Simulation summary

Formula & Space group & System & Method & Remark & Result & lab value \\
\hline
(11-20) Ti$_3$InS$_6$ surface & R-3 & d$_{slab}$ = 5.8 Å & r²SCAN+D3(BJ)-ATM & - & near-Fermi-level density of states (DOS, window half-width ≈ 0.2 eV) 0.547 states/eV per atom & - \\
Ca$_6$TiO$_8$ & Fm-3m & - & B3LYP & - & computed largest energy gap near the Fermi level 5.459 eV; computed energy separation between the highest filled and lowest empty states 5.459 eV & - \\
anti-bixbyite magnesium nitride & - & Pd replacing Mg (Pd$_{\mathrm{Mg}}$), 1/24 substitution & DSH & - & computed largest energy gap near the Fermi level 2.259 eV; computed energy separation between the highest filled and lowest empty states 2.259 eV & undoped Mg3N2 (Ia-3): band gap 2.8 eV \\
Pt$_4$Zn$_3$Ga & C2/m & Tl replacing Ga (Tl$_{\mathrm{Ga}}$), 1/4 substitution & HSE06 & - & near-Fermi-level density of states (DOS, window half-width ≈ 0.4 eV) 0.179 states/eV per atom & - \\
(001) Co$_3$Si surface & Cmcm & d$_{slab}$ = 5.5 Å & PBEsol & - & E$_{surf}$ 2.9 J m⁻² & - \\
CuFeSb & R-3m & Pd replacing Cu (Pd$_{\mathrm{Cu}}$) (6-fold site), 1/8 substitution & LDA & doubtful: it includes the strain energy of another functional's geometry & substitutional energy 0.0 eV & - \\
ordered TiSi$_{0.5}$Ge$_{1.5}$ & C222 & neutral Ge on the Si site (Ge$_{\mathrm{Si}}$), 36-site supercell, all Δμ = 0 relative to the elemental phases & HSE06 & doubtful: it includes the strain energy of another functional's geometry & energy of formation 0.1 eV & - \\
zinc aluminate spinel & - & Se replacing Al (Se$_{\mathrm{Al}}$), 1/16 substitution & optB88-vdW & doubtful: it includes the strain energy of another functional's geometry & substitutional energy 10.2 eV & - \\